First-principles data

- InGaN2 (#8), (010) surface plane, 6.7 Å thick: PBEsol surface energy per unit area 1.50 J/m²
- rock-salt TiN (Fm-3m), (110) surface, 5.9 Å film: PBE work function 3.23 eV; vs measured: TiN (Fm-3m): work function = 4.7 eV
- InBP2 (#160), zinc atom occupying an indium lattice site, substituted fraction x = 1/7: PBE substitutional energy -0.99 eV
- MgNiO2 (#166): PBEsol+U highest spin moment of any atom 1.685 Bohr magnetons
- VMo2NbO8 (#35): PBE DOS near E_F (about ±0.4 eV) 0.449 states/eV per atom
- Sn4S7Se (#6), arsenic atom occupying a sulfur lattice site (site 7 of 7), substituted fraction x = 1/14: MACE-MPA-0+D3(BJ) (machine-learned potential) substitutional energy 1.69 eV
- MnTe, thin film exposing the (110) face, ~10 Å thick, outermost Mn replaced by Cd: PBEsol total magnetic moment per atom 1.25 μ_B/atom
- face-centered cubic Li: PW91 DOS near E_F (about ±0.2 eV) 0.494 states/eV per atom, average Fermi velocity 7.972 10⁵ m/s
- sylvite (KCl), (001) surface plane, 18.7 Å thick: PBE0@PBE calculated E_gap 7.06 eV; vs measured: bulk KCl (NaCl structure, Fm-3m): band gap = 8.5 eV (approximate value)
- RuCoNi2Si8 (R-3m): PET-OMat-S (machine-learned potential) formation energy from the elements -0.38 eV atom⁻¹
- Al5PAs4 (#82), (100) surface plane, 17.8 Å thick: PBE CBM depth below vacuum 4.38 eV
- GaAl2PAs2 (#156), neutral gallium vacancy, 24 atoms/cell: PBE+D3(BJ) (remark: doubtful: the moment doesn't fit the electron count, so bands are partly filled on this k-mesh) net spin magnetic moment per cell 0.762 Bohr magnetons, highest spin moment of any atom 0.396 Bohr magnetons
- InGa2P3 (#36), (110) surface plane, 11.7 Å thick: PBEsol+D3 (remark: doubtful: it includes the strain energy of another functional's geometry) surface energy per unit area 0.85 J/m²
- Zn6SSe3Te2 (#156), neutral tellurium vacancy (site 2 of 2), 36-atom host supercell, chemical potentials taken from the elemental phases: MACE-MPA-0+D3(BJ) (machine-learned potential) energy of formation 2.90 eV
- rock-salt EuS: PBE lattice parameter along the a axis 5.835 Å; vs measured: a = 5.95 Å (NaCl type)
- Zn2InAl3O8 (#1), neutral oxygen vacancy (site 8 of 8), 28 atoms/cell: PBE average outward displacement of the defect's nearest neighbors -0.109 Å, largest host-atom relaxation distance 0.289 Å
- Hf5Si3N (#193), titanium atom occupying a hafnium lattice site (8-fold site), substituted fraction x = 1/20: PBE substitutional energy -0.33 eV
- β-NbNO, (001) surface plane, 10.2 Å thick: PBE0@PBE calculated minimum direct band gap 3.626 eV; vs measured: NbNO (P21/c): band gap = 2.1 eV (film)
- LiP5 (#33), (100) surface plane, 15.8 Å thick: HSE06 (remark: doubtful: the cells may differ in a second way, such as a distortion that only some of them made, so their differences needn't come from the stated change) CBM depth below vacuum 3.49 eV
- Al2TeSe (#187): LDA orientationally averaged effective hole mass (harmonic average) 0.295 m_e
- In2SeS (#31), (100) surface plane, 4.0 Å thick: PBEsol E_vac − E_VBM 5.47 eV
- HfSTe (#186), free-standing 2D crystal, 2-layer stack: PBE+D3(BJ) cleavage energy 0.43 J/m²
- ScMo2Ga4 (#139): PBEsol DOS near E_F (about ±0.2 eV) 0.485 states/eV per atom
- Ni2GeSi (Pmn21), (010) surface, 10.8 Å film: LDA DOS near E_F (about ±0.2 eV) 0.459 states/eV per atom
- In3PAs2 (#44), (100) surface plane, 8.5 Å thick: AM05 (remark: doubtful: it includes the strain energy of another functional's geometry) surface energy per unit area 0.51 J/m²
- Hf2CoNiPt2Si4 (#8): r2SCAN (remark: doubtful: it includes the strain energy of another functional's geometry) mixing enthalpy with respect to Cm Hf2CoNi3Si4 and Cm Hf2CoPt3Si4 -7.934 meV/atom
- TaWSi4, thin film exposing the (010) face, thickness ≈ 8 Å, indexed as {001} in the underlying tetragonal cell, Ge substituted for the outermost Si: LDA work function 4.36 eV
- ScInAlN3 (#156), -1.5% biaxial strain in the (0001) plane: HSE03 calculated width of the largest electronic gap close to E_F 2.554 eV, calculated E_gap (HOMO-LUMO) 2.554 eV
- rhombohedral BiFeO3 (R3c): r2SCAN (remark: not the ground state) total magnetic moment per atom 1.00 μ_B/atom; vs measured: BiFeO3 (perovskite): saturation moment per atom = 0.01 μB (in a saturating field, 5 K, weak ferromagnetism of canted antiferromagnet, epitaxial film, SQUID magnetometry)
- GeBiSbTe4 (#160), free-standing 2D crystal, 1L: LDA (remark: doubtful: it includes the strain energy of another functional's geometry) cleavage energy 0.28 J/m²
- TiPdSi2 (#26), (010) surface plane, 4.8 Å thick: PBE surface energy per unit area 1.17 J/m²
- diamond-cubic Ge: LDA DOS near E_F (about ±0.4 eV) 0.026 states/eV per atom